Calculated properties

Compound	Space group	Case	Method	Remark	Calculated bandgap energy [eV]	lab value
InK₄BrCl₄	No. 8	-1.2% isotropic strain within the (001) plane	SOGGA	-	3.1	-
AgMnSc₂	No. 123	-	TM	-	0.0	-
Al3SbO7	R3m	on the lattice of Al3PO7	GGA-PBEsol	doubtful: two programs disagree under PBEsol	1.6	-
CdZn3Se2Te2	R3m	-	HSE06	-	0.0	-
Fe3Co	P2/m	-	PBEsol+SOC	-	0.0	-
MoNi5Al4	P4/mmm	+1.5% biaxial strain in the (001) plane, other dimensions held	HSE06	-	0.0	-
MnY₃O	No. 127	-	r²SCAN	-	0.0	-
NiTiGe₄	No. 22	-	WC	-	0.0	-
Al₅Co₄W	No. 123	-	LDA	-	0.0	-
Cu₅Ti	No. 216	[110] axis strained by +1.5%, remaining dimensions unchanged	BEEF-vdW	-	0.0	-
Ga₂Te₃	No. 109	-	HSE06	-	1.6	Ga2Te3 (F-43m): band gap 1.1 eV (298 K)
Al₃P₂As	No. 15	-	HSE03	-	0.0	-
InZnRh₄Sc₂	No. 166	-	r2SCAN+rVV10	-	0.0	-
HfLaNO₂	No. 51	-	r²SCAN	-	1.7	HfLaNO2 (Pnma): band gap 3.35 eV
TiPt2S3Se3	P3m1	-0.8% biaxial strain in the (0001) plane	SOGGA	-	0.0	-
ordered In₀.₇₅Ga₀.₂₅As₀.₅Sb₀.₅	No. 42	+0.75% isotropic strain within the (001) plane	GGA-PBEsol	-	0.0	-
ZrO₂	No. 141	same cell size and shape as PbO₂	TM	-	3.4	unstrained ZrO2 (phase not stated): band gap 5.8 eV
Zr₂TiS₅Se	No. 8	-	HSE06+D3	-	1.2	-
Ca2Ag2Ni7Au	Pm	-	HSE06	-	0.0	-
C₇H₈Se	No. 4	external pressure of 0.5 GPa	DD-r2SCANH	-	5.6	-
SnSr₂Te₃	No. 164	-	HSE06	-	1.9	-
C23H11F5O2S2	P-1	at 1.5 GPa	rVV10	-	1.5	-
GeSi13	Cm	at 0.5 GPa	HSE06@PBE	-	1.1	-
ordered CrTeBr₀.₅I₀.₅	No. 25	antiferromagnetic order between adjacent (110) planes	HSE03	-	0.6	-
CdLiCl₃	No. 36	same cell size and shape as LiZnCl₃	HSE06+D3(BJ)	-	4.8	-
Ta₂O₅	No. 12	-2.25% isotropic strain within the (010) plane	HSE06	-	4.7	unstrained Ta2O5 (Amm2): band gap 4.0 eV (powder, diffuse reflectance)
Ag₂GeTe₃	No. 36	-	LAK	-	0.5	Ag2GeTe3 (phase not stated): band gap 0.25 eV (electrical)
C₈H₁₉AlCl₂N₂	No. 4	-	vdW-DF3-opt2	-	3.9	-
Ag₅ZrLu₄	No. 123	-	HSE12s	-	0.0	-
InHgSbSe	No. 160	same cell size and shape as CdInSbSe	HSE06	-	0.0	-
CdAg₃KC₆N₆	No. 149	+0.5% isotropic strain within the (0001) plane	PBE0	-	4.3	-
LaAgO	P4/nmm	-	HSEsol	-	0.0	-